The (101) surface plane of Y₂B₃C₂ in No. 65 was studied in r²SCAN, where its γ_surf equals 1.38 J m-2.

CrScOTe₂ in No. 2 was studied in HSE, where its calculated lowest direct bandgap equals 0.92 eV.

Within r²SCAN, CaNi₅ intermetallic in No. 191 is found to have a ΔEf of -0.08 eV/atom.

Within r²SCAN, β-strontium cyanamide in No. 166 is found to have a cell volume per atom of 17.2 Å³/atom. Experimentally, it has a volume of 17.12 Å³/atom (293 K, diffraction).